{"compound": "(111) Ir3Rh surface", "space_group": "#221", "system": "13.2-Å-thick slab", "method": "DFT (LDA)", "calculated bandgap [eV]": 0.00}
{"compound": "VRu", "system": "(110) slab, ca. 13 Å thick, outermost ruthenium exchanged for platinum", "method": "HISS", "calculated bandgap [eV]": 0.00}
{"compound": "CaAlSiH", "space_group": "P3m1", "system": "(11-20) surface, 8.2 Å film", "method": "HSE12", "calculated bandgap [eV]": 1.23}
{"compound": "LiZnCl3", "space_group": "#12", "method": "HSE06+D3", "calculated bandgap [eV]": 5.94}
{"compound": "SrNiO3", "space_group": "P63mc", "method": "DFT-HSE06", "calculated bandgap [eV]": 3.18}
{"compound": "LiYbO2", "system": "(001) slab, ca. 7 Å thick, outermost ytterbium exchanged for yttrium", "method": "rMS-RPBEl", "remark": "4f levels left out", "calculated bandgap [eV]": 3.76}
{"compound": "(100) NbNi2Al5 surface", "space_group": "#139", "system": "5.9-Å-thick slab", "method": "DFT-HSE06", "calculated bandgap [eV]": 0.00}
{"compound": "Al4Ni3Ag", "space_group": "P-4m2", "method": "DFT-r2SCAN", "calculated bandgap [eV]": 0.00}
{"compound": "KLiCu2Cl4", "space_group": "#23", "method": "HISS", "calculated bandgap [eV]": 4.41}
{"compound": "Y3InN", "space_group": "#221", "method": "DFT-HSE06", "calculated bandgap [eV]": 0.00}
{"compound": "BaPtGaPbGe", "space_group": "Aem2", "method": "DFT-HSE06", "calculated bandgap [eV]": 0.00}
{"compound": "(010) Ga5P3As2 surface", "space_group": "#44", "system": "9.8-Å-thick slab", "observed": "bulk GaAs0.4P0.6 (alloy, F-43m): band gap = 2.1 eV (300 K)", "method": "DFT-HSE06", "calculated bandgap [eV]": 1.61}